First-principles data

- Cs2LiLuCl6 (R-3m), +2.4% uniaxial strain along [11-20], other dimensions held: LDA effective mass of electrons 1.20 mₑ
- cubic TiCo$_2$Hg (Fm-3m, no. 225): PBEsol average volume per atom 13.4 Å3/atom
- rhombohedral NaSbO$_3$ (R3c, no. 161): LDA average volume per atom 11.2 Å3/atom [observed: NaSbO3 (R-3): volume = 12.92 Å³/atom (diffraction)]
- tetragonal K$_2$TaNbO$_6$ (P4/mmm, no. 123), shear strain of +3% between the [110] and [001] directions: PBEsol mean nearest-neighbour (NN) spacing 2.151 Å, minimum first-shell coordination distance d$_{min}$ of Nb 1.992 Å, distance from Nb to its farthest first-shell neighbor 1.993 Å
- tetragonal Sr$_2$FeSi$_2$O$_7$ (P-42$_1$m, no. 113): PBE+U lattice constant a 8.213 Å, cell length c 5.195 Å
- monoclinic CrMnV$_2$O$_8$ (C2/m, no. 12), ε$_{biax}$ = +1% in the (001) plane: LDA lattice constant a 8.143 Å, b-axis length 5.562 Å, cell length c 5.936 Å, density 4.162 g cm⁻³, mean nearest-neighbour (NN) spacing 1.740 Å, minimum first-shell coordination distance d$_{min}$ of Cr 1.891 Å
- CaSnZnO3 (P4mm): LDA calculated minimum direct band gap 0.540 eV
- trigonal RbAu$_3$PI (P3m1, no. 156), shear strain of +3% between the [11-20] and [0001] directions: LDA (remark: doubtful: it relaxed to a cell whose proportions differ from the given one's by over 8%) ΔE vs. the undeformed cell 1.173 meV atom⁻¹, shearing stress 0.463 GPa
- cubic W$_3$SnC (Pm-3m, no. 221): r²SCAN calculated E$_g$ 0.00 eV
- orthorhombic SiSe$_2$, biaxially strained by +3% in the (100) plane, cell otherwise fixed: LDA (remark: doubtful: it relaxed to a cell whose proportions differ from the given one's by over 8%; without LO-TO splitting) top zone-centre optical mode 494 cm⁻¹ [observed: unstrained SiSe2 (bulk chain structure of edge-sharing tetrahedra, Ibam): highest zone-centre phonon = 515 cm⁻¹ (Raman)]
- CsPt2S3 (R-3m): rSCAN (remark: doubtful: it includes the strain energy of another functional's geometry) E$_{form}$ -0.83 eV atom⁻¹
- GdO (R3m): LDA net magnetic moment μ 0.00 Bohr magnetons per atom